First-principles data

At the DFT-PBEsol level, YSb (P63/mmc) shows a bulk modulus B0 of 64 GPa. When YSb (NaCl type, Fm-3m) is measured, the bulk modulus is 66 GPa.

According to DFT-r2SCAN, In5P4As (R3m) (+4.5% shear strain between [0001] and [1-100]) has a calculated Eg (direct) of 0.657 eV.

At the PBE+D3(BJ) level, WMoS3Se (P3m1) (-3.6% uniaxial strain along [0001]) shows a unit-cell parameter a of 3.188 Å, a lattice constant c of 23.65 Å, a crystallographic density Dx of 7.257 g/cc, a ⟨dNN⟩ of 2.422 Å, a shortest W–neighbor distance in the first coordination shell of 2.402 Å and a distance from tungsten to the furthest atom in its first coordination sphere of 2.522 Å.

At the PBE+D3(BJ) level, monoclinic AlB7N8 (Cm, no. 8) shows an electron band mass of 1.61 m0.

At the DFT-PBE level, monoclinic ZrTi3Si3Ge (Pm, no. 6) (-0.75% biaxial strain in the (010) plane) shows an average DOS within approximately ±0.2 eV of the Fermi level of 0.284 states/eV per atom, a strain energy of 1.359 meV atom⁻¹ and an average in-plane normal stress (+ tensile, − compressive) of -1.952 GPa.

At the PBE+D3(BJ) level, trigonal Mo4S7Se (P3m1, no. 156) shows an electron band mass of 0.65 m0.

At the DFT-r2SCAN level, cubic strontium stannate shows a G_Hill of 102.3 GPa, a Hill Young's modulus EH of 254.8 GPa, a C11 of 324.9 GPa, a C12 of 88.12 GPa and a C44 of 92.74 GPa.

At the WC level, cubic LiAlFe4Se8 (F-43m, no. 216) shows a calculated energy band gap of 0.0 eV.

According to DFT-PBE, 21R-silicon carbide (R3m, no. 160) (+4.5% uniaxial strain along [1-100]) has an electron band mass of 0.40 m0. Experiment gives unstrained SiC (phase not stated) an electron mass of 0.6 m_e (mean value).

According to DFT-PBE, trigonal Ga2AlP3 (P3m1, no. 156) has a mh* (harmonic average over directions) of 0.249 m0.

According to revPBE, rhombohedral LaYAl2O6 (R32, no. 155) (+1.2% uniaxial strain along [0001]) (remark: doubtful) has a mh* (harmonic average over directions) of 1.652 m0.

At the DFT-PBE level, orthorhombic zirconium diantimonide (ZrSb2) (Fddd, no. 70) shows a volume of 24 Å^3/atom. Experiment gives ZrSb2 (Pnnm) a volume of 24.13 Å³/atom (diffraction).